- HgPb4Se4Te (I4mm, no. 107): PET-OMat-S (machine-learned potential) mean atomic volume 30.3 A^3/atom
- Hf2Ge (I4/mcm, no. 140), [110] axis strained uniaxially by -1.5%: GGA-PBEsol mean atomic volume 18.6 A^3/atom
- PdSn5Sb4 (I4/mmm, no. 139): PET-OMat-S (machine-learned potential) mean atomic volume 27.9 A^3/atom
- anti-rutile Ti2N, +2.4% isotropic strain within the (110) plane: r²SCAN mean atomic volume 12.8 A^3/atom [lab value: unstrained Ti2N (P42/mnm): volume 12.37 Å³/atom (diffraction)]
- In7GaSe4S4 (P3m1, no. 156), at 0.5 GPa: r2SCAN+D3(BJ) mean atomic volume 26.9 A^3/atom
- TiMnO3 (R3c, no. 161): GGA-PBEsol mean atomic volume 10.5 A^3/atom [lab value: TiMnO3 (R-3): volume 10.89 Å³/atom (diffraction)]
- Cs2LiRhF6 (P-3m1, no. 164), [11-20] axis strained uniaxially by +2%: GGA-PBEsol mean atomic volume 17.1 A^3/atom
- ordered Zn4Al0.5Ga0.5 (C2/m, no. 12), -1.5% isotropic strain within the (001) plane: GGA-PBEsol mean atomic volume 14.6 A^3/atom
- Ta2CrFe (P42/mmc, no. 131): MACE-MPA-0 (machine-learned potential) mean atomic volume 14.6 A^3/atom
- Re2MoTe6 (C2/m), at 6 GPa: r2SCAN+rVV10 mean atomic volume 22.5 A^3/atom
- MgZn5S4Se2 (P3m1, no. 156): PET-OMat-S (machine-learned potential) mean atomic volume 21.8 A^3/atom
- W2Pt2S3Se5 (Pm, no. 6): rev-vdW-DF2 mean atomic volume 20.3 A^3/atom
- SrB2O3F2 (P31m, no. 157): r²SCAN mean atomic volume 9.9 A^3/atom
- AuZn2Ag (P4/mmm): PBEsol+D3(BJ) mean atomic volume 14.7 A^3/atom [lab value: AuZn2Ag (Fm-3m): volume 15.60 Å³/atom (diffraction)]
- SnSiSSe3 (P21/m, no. 11): PET-OMAD-S+D3(BJ) (machine-learned potential) (remark: doubtful: it relaxed to a cell whose proportions differ from the given one's by over 8%) mean atomic volume 21.0 A^3/atom
- Ag2O (R-3m, no. 166): GGA-PBEsol mean atomic volume 13.7 A^3/atom [lab value: Ag2O (Pn-3m): volume 17.98 Å³/atom (diffraction)]
- Sc2TiInO6 (R3, no. 146), at 6 GPa: GGA-PBEsol mean atomic volume 11.3 A^3/atom
- BaVCoP2 (I-4m2, no. 119), at 1.5 GPa: SevenNet-l3i5 (machine-learned potential) mean atomic volume 19.1 A^3/atom
- Rb2MgPo2 (Ibam, no. 72): optB88-vdW mean atomic volume 43.3 A^3/atom
- IrSn2 (I4/mcm, no. 140): r²SCAN mean atomic volume 19.9 A^3/atom [lab value: IrSn2 (Fm-3m): volume 21.22 Å³/atom (diffraction)]
- Nb2PtCo3 (R-3m, no. 166), [1-100] axis strained uniaxially by -1%: MACE-MPA-0 (machine-learned potential) mean atomic volume 13.7 A^3/atom
- BaZnAlGa2 (Imm2, no. 44): r²SCAN mean atomic volume 22.1 A^3/atom
- KLiZnO2 (C2/m), +3.6% uniaxial strain along [001]: r²SCAN mean atomic volume 13.0 A^3/atom
- ZnTl2CdF6 (P4/mmm, no. 123), at 3 GPa: r²SCAN mean atomic volume 15.2 A^3/atom